Calculated properties

As measured, ZrW2O8 (P213) has a volume of 17.44 Å³/atom (diffraction). Within HSE, cubic ZrW2O8 in P2_13 is found to have a cell volume per atom of 17.7 Å3/atom.

Ag2ZnSnSeS3 in Cm was studied in r²SCAN+rVV10, where its shear modulus of elasticity equals 16 GPa and its Young's modulus of elasticity equals 44 GPa.